* orthorhombic GaCu₆Au (Amm2, No. 38): DFT-PBEsol calculated band gap 0.0 eV
* tetragonal PdMn₂Hf₃ (110) (P4/mmm, No. 123), t_film = 4.5 Å: DFT-HSE06 calculated band gap 0.0 eV
* monoclinic KCsNH₅ (Cm, No. 8): B3PW91 calculated band gap 4.7 eV
* monoclinic PtSnS₂Se₂ (Cm, No. 8), freestanding sheet, 1L nanosheet: HSE06+D3 calculated band gap 1.7 eV
* tetragonal Au₈Rh (I4/mmm, No. 139): r²SCAN-L calculated band gap 0.0 eV
* monoclinic CoV₁₀ (C2/m, No. 12): DFT-HSE06 calculated band gap 0.0 eV
* CrIr3 (Pm-3m), (311) surface, 3.4 Å film: PBEsol+DMFT calculated band gap 0.0 eV
* Tl2Cu2HfSe4 (C2/m), (010) surface, 3.8 Å film: DFT-HSE06 calculated band gap 2.1 eV
* CN, (010)-oriented slab, ≈11-Å-thick layer: HISS calculated band gap 0.0 eV
* orthorhombic AuAgLa₃ (Cmcm, No. 63): DFT-HSE06 calculated band gap 0.0 eV
* rhombohedral ordered Mg₀.₂₅Zn₀.₇₅CN₂ (R3̄m, No. 166): GW (G0W0 from HSE06) calculated band gap 4.4 eV
* monoclinic La₂Si₂O₇ (C2/m, No. 12): DFT-HSE06 calculated band gap 6.3 eV
* orthorhombic LaLuO₂Bi₂S₄ (Imma, No. 74): HSE06+D3(BJ) calculated band gap 1.3 eV
* CsGeBiBr6 (P312): HSE12s calculated band gap 3.5 eV
* orthorhombic GaPtSc (Pnma, No. 62): HISS+SOC calculated band gap 0.0 eV
* tetragonal AuCsBr₃ perovskite (100) (I4/mmm, No. 139), t_film = 11.5 Å: HSE06@PBE calculated band gap 1.6 eV; vs measured: bulk AuCsBr3 (I4/mmm): band gap 1.6 eV (optical measurement)
* tetragonal ordered MgZn₀.₅Cd₀.₅LaIn (P4̄m2, No. 115): DFT-HSE06 calculated band gap 0.0 eV
* PtBiSe (P213), (001) surface, 9.7 Å film: DFT-PBEsol calculated band gap 0.0 eV; vs measured: bulk PtBiSe (pyrite type): band gap 0 eV (a metal, no gap)
* LaBi3 (I4/mmm), (100) surface, 7.1 Å film: DFT (LDA) calculated band gap 0.0 eV
* Fe3B2 (P4/mbm), (101) surface, 7.5 Å film: DFT-HSE06 calculated band gap 0.0 eV
* Co2PtNi8 (C2/m), (100) surface, 18.4 Å film: DFT-HSE06 calculated band gap 0.0 eV
* TiAg2 (P6/mmm), (10-11) surface, 11.1 Å film: HISS calculated band gap 0.0 eV
* ZrIr2 (I41/amd), (001) surface, 18.5 Å film: HISS calculated band gap 0.0 eV; vs measured: bulk ZrIr2 (Laves, Fd-3m): band gap 0 eV (a metal, no gap)
* Li3CuCl4 (R3m), (11-20) surface, 5.7 Å film: DFT-HSE06 calculated band gap 4.5 eV